Computed values

With SevenNet-0 (machine-learned potential), we obtain for MnCoNi<sub>6</sub> (P4/mmm, no. 123) (remark: without LO-TO splitting) a highest zone-center phonon of 284 cm-1.
Calculations on InCu<sub>3</sub>O<sub>2</sub> (R-3m, no. 166) (external pressure of 5 GPa) with PET-OMAD-S (machine-learned potential) (remark: without LO-TO splitting) yield a highest zone-center phonon of 594 cm-1.
Calculations on a 2D form of Sc<sub>2</sub>SeTe<sub>2</sub> with CHGNet 0.3.0 (machine-learned potential) (remark: without LO-TO splitting) yield a highest zone-center phonon of 208 cm-1.
Calculations on GaAl<sub>3</sub>N<sub>4</sub> (Pm, no. 6) with r2SCAN (remark: without LO-TO splitting) yield a highest zone-center phonon of 749 cm-1.
Calculations on AsGa<sub>3</sub>N<sub>4</sub> (P3m1, no. 156) with PET-OMat-S+D3(BJ) (machine-learned potential) (remark: without LO-TO splitting) yield a highest zone-center phonon of 622 cm-1.
With EAM (force field), we obtain for hcp Ru (P63/mmc) (-1.5% biaxial strain in the (10-10) plane) (remark: without LO-TO splitting) a highest zone-center phonon of 297 cm-1.
Experimentally, Si0.5Ge0.5 (diamond-type random alloy, Fd-3m) has a highest zone-centre phonon of 490 cm⁻¹ (film, 300 K, Raman scattering). Calculations on SiGe (Pmma) (+3.6% uniaxial strain along [001], other dimensions held) with PET-MAD-S 1.6 (machine-learned potential) (remark: without LO-TO splitting) yield a highest zone-center phonon of 460 cm-1.
In experiments on ZnS (F-43m), the highest zone-centre phonon is 277 cm⁻¹ (Raman scattering at room temperature). With PBE+D3(BJ), we obtain for rock salt ZnS (remark: without LO-TO splitting) a highest zone-center phonon of 114 cm-1.
Calculations on CaY<sub>6</sub>Li (P-6m2, no. 187) with PET-OMAD-S (machine-learned potential) (remark: without LO-TO splitting) yield a highest zone-center phonon of 264 cm-1.
Measurements on unstrained GaN (F-43m) find a highest zone-centre phonon of 552 cm⁻¹. Calculations on rock salt GaN ((001) plane strained biaxially by -4.5%) with GFN1-xTB (tight binding) (remark: without LO-TO splitting) yield a highest zone-center phonon of 248 cm-1.
Calculations on Ba<sub>3</sub>SnHf<sub>2</sub>O<sub>9</sub> (P4/mmm, no. 123) with MACE-MPA-0 (machine-learned potential) (remark: without LO-TO splitting) yield a highest zone-center phonon of 706 cm-1.
Calculations on Hf<sub>3</sub>Sb<sub>2</sub>S<sub>3</sub> (P-62m, no. 189) with MACE-MPA-0 (machine-learned potential) (remark: without LO-TO splitting) yield a highest zone-center phonon of 298 cm-1.
Calculations on Li<sub>2</sub>BiNbO<sub>6</sub> (R3, no. 146) with MACE-MPA-0 (machine-learned potential) (remark: without LO-TO splitting) yield a highest zone-center phonon of 675 cm-1.
With MACE-MPA-0 (machine-learned potential), we obtain for TiAlN2 (Pmmn) (remark: without LO-TO splitting) a highest zone-center phonon of 658 cm-1.
As measured, BAs (zinc blende, F-43m) has a highest zone-centre phonon of 697.7 cm⁻¹ (single crystal, Raman spectroscopy). With GFN1-xTB (tight binding), we obtain for BAs (P63/mmc) (remark: without LO-TO splitting) a highest zone-center phonon of 864 cm-1.
Calculations on SnSSe (P2/m, no. 10) with PBE+D3 (remark: without LO-TO splitting) yield a highest zone-center phonon of 298 cm-1.